compound  symmetry  system  theory  remark  result  experiment
Co2SbAsTe2  P21  -  PBEsol  -  Hill-averaged shear modulus GH 81.35 GPa; isotropic Young's modulus in the Voigt–Reuss–Hill (VRH) scheme 198.7 GPa; polycrystalline Poisson's ratio ν (Hill average) 0.221; polycrystalline longitudinal sound velocity 5.162 km/s; transverse sound velocity vt of the polycrystalline aggregate 3.089 km/s  -
GaAl3PAs3  Cm  -1.5% biaxial (010) strain at constant perpendicular cell length  HSE06  -  calculated minimum direct band gap 2.438 eV  -
MgCd2Hg2Te5  R3m  +2% biaxial strain in the (0001) plane, other dimensions held  r2SCAN  -  strain-induced change in total energy 7.841 meV per atom; mean in-plane normal stress in the tension-positive convention 1.706 GPa  -
HgF2  Fm-3m  -  B3LYP  -  calculated E_gap 2.98 eV  -
Hg3TeS2  C2  -  r2SCAN  -  CBM effective mass 0.57 m₀  -
TiCu4Al3  P4/mmm  -  r2SCAN+SOC  -  average volume per atom 13.2 Å³ per atom  -
Al3NP2  P3m1  at p = 20 GPa  SCAN+rVV10  -  calculated minimum direct band gap 0.567 eV  -
FrK3I4  Cmmm  -  HISS+SOC  -  CBM effective mass 0.34 m₀  -
In2Sb  P63/mmc  -  HISS+SOC  -  calculated E_gap 0.00 eV  -
MnZnP2O7  C2  -  r2SCAN  -  harmonic average of the effective mass of holes over crystal directions 1.751 m₀; Hill-averaged shear modulus GH 49.63 GPa; isotropic Young's modulus in the Voigt–Reuss–Hill (VRH) scheme 132.5 GPa; max. atomic spin moment ms 4.388 μB; polycrystalline Poisson's ratio ν (Hill average) 0.335; polycrystalline longitudinal sound velocity 7.059 km/s  -
AgTlS  Pnma  -  r2SCANh  -  calculated E_gap 1.14 eV  -
Rb2PbF2Cl2  I4/mmm  in the unit cell of Cs2PbF2Cl2  SevenNet-l3i5 (machine-learned potential)  without LO-TO splitting  maximum zone-center phonon frequency (no LO-TO splitting) 184 cm^-1  -
Ti3VC3N  R3m  -  r2SCAN  -  ρ 5.267 g/cm3; average nearest-neighbor distance ⟨dNN⟩ 2.113 angstrom; unit-cell parameter a 3.013 angstrom; lattice parameter c 29.42 angstrom; mean V-site bond distance (CN = 6) 2.099 angstrom  -
Y3LuO6  P3m1  -  MACE-MPA-0 (machine-learned potential)  -  Hill-averaged shear modulus GH 46.69 GPa; isotropic Young's modulus in the Voigt–Reuss–Hill (VRH) scheme 126.9 GPa; elastic constant C11 254.3 GPa; elastic constant C12 144.2 GPa; elastic constant C13 104.1 GPa; elastic constant C33 177.1 GPa  -
W2SiGe  P2/m  -  vdW-DF2  -  average volume per atom 16.8 Å³ per atom  -
In2GaAlN4  P3m1  -  PET-OMAD-S (machine-learned potential)  -  lowest ω_opt(Γ) (< 0 if imaginary) 65.66 cm^-1  -
CoSF  P3m1  in the unit cell of IrSF  HSE06  -  calculated E_gap 2.31 eV  -
Na2HgSiS4  I-42m  uniaxial strain ε = -4.5% along [110]  optPBE-vdW  without LO-TO splitting  maximum zone-center phonon frequency (no LO-TO splitting) 518 cm^-1  -
TaVB4  P6/mmm  -  LDA  -  average volume per atom 8.2 Å³ per atom  -
Ti6Ga2C  P-62m  -  r2SCAN  -  ab-plane electron-phonon resistivity at 300 K 135.3 μΩ-cm; ρc (phonon-limited, 300 K) 16.64 μΩ-cm; electron-phonon coupling strength λ 0.316; electron mean free path at 300 K 3.846 nm  -
MoSi2-type Ti2Pd  -  uniaxial strain ε = -2.25% along [100]  LDA  -  average volume per atom 15.0 Å³ per atom  unstrained Ti2Pd (I4/mmm): volume 16.00 Å³/atom (diffraction)
B1 CaTe  -  biaxial ε∥ = +1.5%, (110) plane  vdW-DF-cx  -  strain-induced change in total energy 3.248 meV per atom; mean in-plane normal stress in the tension-positive convention 1.087 GPa  -
Mg2Hg2S3Se  R3m  -  PBEsol  doubtful: the gap is so narrow that the bands may be inverted  CBM effective mass 0.06 m₀  -
Bi3O4Br  P4/mmm  -  r2SCAN+D4  -  harmonic average of the effective mass of holes over crystal directions 3.103 m₀  -